crystal & symmetry & system & theory & remark & average volume per atom [Å3/atom] & experiment \\
\hline
Cs2ZnCl4 (caesium tetrachlorozincate) & I4/mmm, #139 & - & PBEsol+D3(BJ) & - & 28.5 & - \\
Gd3OSc & Pm-3m, #221 & (001) in-plane biaxial strain of +2.4% & MACE-MPA-0 (machine-learned potential) & not the ground state & 24.4 & - \\
AlBSb2 & P-4m2, #115 & - & rMS-RPBEl & - & 23.9 & - \\
Bi4P2Se3 & P-3m1 & - & r2SCAN+D4 & - & 27.2 & - \\
Ba2F6Zn & P-3m1, #164 & uniaxially strained by +1.5% along [0001] & LDA & - & 13.5 & - \\
Al2GaN4Sc & Pmm2, #25 & - & PET-OMat-S (machine-learned potential) & - & 11.9 & - \\
AgY5 & P4/mmm, #123 & - & vdW-DF3-opt1 & - & 28.3 & - \\
Pd2Ta & Immm, #71 & (001) in-plane biaxial strain of +1.2% & GGA-PBEsol & - & 15.5 & unstrained Pd2Ta (Immm): volume = 15.36 Å³/atom (diffraction) \\
Mg3O4Zn & C2/m, #12 & - & LDA & - & 9.3 & - \\
beta-hafnium nitride bromide & - & - & HSE06+D3(BJ) & - & 17.7 & HfNBr (Pmmn): volume = 21.12 Å³/atom (diffraction) \\
As4B3Ga & P3m1, #156 & - & LDA & - & 15.3 & - \\
Nb2GaC MAX phase & P63/mmc & +0.75% biaxial strain in the (0001) plane & HSE06 & - & 14.4 & - \\